{"formula": "MgCd2S3", "sg": "P63mc", "case": "+2% biaxial strain in the (10-10) plane", "xc": "r2SCAN", "V/N [A^3/atom]": 24.9}
{"formula": "TiPd2Zn", "sg": "P4/mmm, no. 123", "case": "under biaxial strain of +2% in the (001) plane", "xc": "RPBE", "V/N [A^3/atom]": 16.1}
{"formula": "PbSb2O6-type calcium metaantimonate", "case": "+1.5% uniaxial strain parallel to [1-100]", "experiment": "unstrained CaSb2O6 (P-31m): volume 13.27 Å³/atom (294 K, diffraction)", "xc": "PBEsol", "V/N [A^3/atom]": 13.5}
{"formula": "La4B2N5", "sg": "C2/m", "xc": "PET-OMat-S (machine-learned potential)", "V/N [A^3/atom]": 15.0}